Crystal, Space group, System, Functional, Remark, Result, lab value
AlCoCuHf, Pmm2, -, r2SCAN, -, calculated density 9.532 g/cc; average nearest-neighbor distance ⟨dNN⟩ 2.463 Å; unit-cell parameter a 2.825 Å; cell length b 3.746 Å; c-axis lattice parameter 5.399 Å; average distance from the Hf site to its 12 nearest neighbors 2.790 Å, -
I3NaPb, Pm-3m, -, PBEsol, -, calculated density 4.255 g/cc; average nearest-neighbor distance ⟨dNN⟩ 3.357 Å; unit-cell parameter a 6.201 Å; average distance from the Na site to its 12 nearest neighbors 4.385 Å, -
hafnium diselenide, P4_2/mnm, -, PBEsol, -, calculated density 7.374 g/cc; average nearest-neighbor distance ⟨dNN⟩ 2.604 Å; unit-cell parameter a 6.336 Å; c-axis lattice parameter 3.775 Å; average distance from the Hf site to its 6 nearest neighbors 2.631 Å, HfSe2 (P-3m1): density = 7.46 g/cm³
AgSScSe, Cc, -, PBEsol, -, calculated density 4.410 g/cc; average nearest-neighbor distance ⟨dNN⟩ 2.479 Å; unit-cell parameter a 8.170 Å; cell length b 8.180 Å; c-axis lattice parameter 7.202 Å; conventional unit-cell parameter β 124.3 °, -
NbS5Ta, Pm, -, PBE, -, calculated density 4.162 g/cc; average nearest-neighbor distance ⟨dNN⟩ 2.391 Å; unit-cell parameter a 4.913 Å; cell length b 4.764 Å; c-axis lattice parameter 7.793 Å; conventional unit-cell parameter β 108.3 °, -
seifertite (SiO2), Pbcn, -, r2SCAN, -, calculated density 4.342 g/cc; average nearest-neighbor distance ⟨dNN⟩ 1.765 Å; unit-cell parameter a 4.072 Å; cell length b 5.031 Å; c-axis lattice parameter 4.486 Å; average distance from the Si site to its 6 nearest neighbors 1.783 Å, "density = 4.3 g/cm³ (seifertite), a = 4.099, b = 5.018, c = 4.547 Å (powder, on the paper's own axes)"
MnPdPtRu, Pmmm, -, PBE, not the ground state, calculated density 13.17 g/cc; average nearest-neighbor distance ⟨dNN⟩ 2.719 Å; unit-cell parameter a 3.838 Å; cell length b 3.851 Å; c-axis lattice parameter 3.903 Å; average distance from the Ru site to its 12 nearest neighbors 2.732 Å, -
zincblende gallium nitride, F-43m, under biaxial strain of +3% in the (001) plane, PBEsol, -, calculated density 5.963 g/cc; average nearest-neighbor distance ⟨dNN⟩ 1.965 Å; shortest Ga nearest-neighbour distance 1.965 Å; longest Ga bond length in the first coordination shell 1.965 Å; relative change in the (001) interplanar spacing -3.403 %, "unstrained GaN (zincblende, F-43m): density = 6.095 g/cm³"